## Cu2CoGeS4 [I-42m]
HSE results
calculated band gap: 1.9 eV

## BaCu2S2 [P-3m1]
DD-r²SCANH with spin-orbit coupling results
calculated band gap: 1.8 eV
experimental value: BaCu2S2 (phase not stated): band gap = 2.3 eV

## Si3BP5 [P21]
r²SCAN+rVV10 results
calculated band gap: 0.8 eV

## LiMgGaAlPbBi [P3]
r²SCAN results
calculated band gap: 0.0 eV

## ZrVSbO7 [Cc]
r²SCAN+rVV10 results
calculated band gap: 3.2 eV

## ZrTa2O7 [Cm]
r²SCAN+rVV10 results
calculated band gap: 3.4 eV

## phoenicochroite (Pb2CrO5)
HSE results
calculated band gap: 2.5 eV
experimental value: Pb2CrO5 (C2/m): band gap = 2.4 eV (film, spectral photoconductivity)

## PbAl2O4 [Ama2]
HSE results
calculated band gap: 5.3 eV

## CuZn9O10 [Cm]
r²SCAN+U+rVV10 results
calculated band gap: 1.1 eV

## AgMg2Ga2NOF12 [Cm]
GW (G₀W₀@HSE06) results
calculated band gap: 6.5 eV

## CeYPaO6 [P3m1]
r²SCAN results
calculated band gap: 2.3 eV

## Ba3Ti3O6(BO3)2 [P-62m]
r²SCAN+rVV10 results
calculated band gap: 2.7 eV

## BaGdO [P4/mmm]
r²SCAN results
calculated band gap: 0.0 eV

## Ca3YTe4 [C2/m]
HSE results
calculated band gap: 0.0 eV

## V3O4 [I41/amd]
HSE results
calculated band gap: 1.4 eV

## YAuSe2 [P3m1]
HSE results
calculated band gap: 1.2 eV